- trigonal YScAu₂Pb₂ (P3m1, no. 156): PET-MAD-S 1.6 (machine-learned potential) average volume per atom 24 Å³ per atom
- C9H8ClNO3 (P-1), at 6 GPa: rVV10 (remark: doubtful: the cell isn't fully relaxed) average volume per atom 8 Å³ per atom; vs expt.: C9H8ClNO3 (P-1) at ambient pressure: volume = 10.76 Å³/atom (120 K, diffraction)